crystal; space group; system; theory; V/N [A^3/atom]; observed
CdNiLu4; F-43m; -; DFT-PBE; 24.0; -
ZrSn3S8; R-3m; -; DFT-PBEsol; 23.1; -
ordered Ge2.5Si0.5N4; I-4; ε_biax = -1% in the (001) plane; PET-OMAD-S (machine-learned potential); 10.9; -
Ti2PbSrO6; P4/mmm; ε_biax = -3% in the (001) plane; DFT-PBEsol; 11.5; -
Ir4InLiO8; F-43m; -; DFT-PBE; 12.5; -
wurtzite GaP; P63mc; +2% biaxial strain in the (10-10) plane; DFT-PBEsol; 20.7; unstrained GaP (F-43m): volume = 20.24 Å³/atom (diffraction)
rutile HfO2; -; ε_biax = -3% in the (001) plane; DFT (LDA); 11.6; unstrained HfO2 (P21/c): volume = 11.53 Å³/atom (diffraction)
rutile VO2; -; under an applied pressure of 10 GPa; DFT (LDA); 9.0; VO2 (P42/mnm) at ambient pressure: volume = 9.77 Å³/atom (diffraction)
Zn3S2Se; P3m1; -; DFT-PBEsol; 20.3; -
PdPtGeSi; Pm; +1% biaxial strain in the (001) plane; SevenNet-0 (machine-learned potential); 16.1; -
Nb2Al2Pb3BaO12; I4mm; -; SevenNet-l3i5 (machine-learned potential); 12.9; -
ordered CoSi0.25Ge0.75; R3; ε_biax = +1% in the (0001) plane; MACE-MPA-0 (machine-learned potential); 12.1; -
IrRhO4; Cmmm; -; DFT-PBEsol; 10.4; -
Sn2BaO3; P4/nmm; -; DFT (LDA); 20.5; -
ordered AlSb0.25As0.75; P-43m; -1.5% [001] uniaxial strain; PBEsol+D3(BJ); 23.7; -
Al2Ga2SbAs3; Fmm2; under an applied pressure of 1 GPa; GFN1-xTB (tight binding); 23.5; -
Na2BiNbO6; R3; -; SevenNet-l3i5+D3(BJ) (machine-learned potential); 12.7; -
Mn2YGeC; Cmcm; magnetic moments reversed on every other (100) plane; DFT-PBEsol; 13.7; -
MoHf2N3; P-3m1; ε_biax = +1.2% in the (0001) plane; PET-OMAD-S (machine-learned potential); 11.1; -
ScCa2Te3F; I4mm; under an applied pressure of 3 GPa; SevenNet-l3i5 (machine-learned potential); 29.5; -
Bi2Al2Cd; Cmmm; -; DFT (LDA); 25.1; -
ordered Si0.5Ge0.125Sn0.375; Cmm2; ε_biax = +0.8% in the (001) plane; PET-OMAD-S (machine-learned potential); 25.5; -
TiO2; Pnma; ε_biax = +2% in the (010) plane; PET-OMAD-S (machine-learned potential); 17.0; unstrained TiO2 (P42/mnm): volume = 10.39 Å³/atom (diffraction)
B2 AlIr; Pm-3m; under an applied pressure of 4 GPa; DFT (r2SCAN); 13.2; -
BiAlCo2; P21; -0.5% [010] uniaxial strain; DFT-PBE; 15.1; -
ZrSi4C5; P3m1; -; PET-MAD-S 1.6 (machine-learned potential); 11.5; -
body-centered cubic Ag; -; -; GFN1-xTB (tight binding); 19.1; Ag (Fm-3m): volume = 17.06 Å³/atom (diffraction)
Ge2Si; Imma; -; DFT (r2SCAN); 21.8; -
ordered MoSe0.75Te1.25; Pm; -; r2SCAN+D3(BJ); 23.8; -
CdSnSe2; P4/mmm; -1.2% [001] uniaxial strain; PET-OMAD-S (machine-learned potential); 24.0; -
MoHfCN; P3m1; -; rev-vdW-DF2; 11.5; -
Zn2MgO3; Cm; +1.6% [100] uniaxial strain; rigid-ion Morse (force field); 11.8; -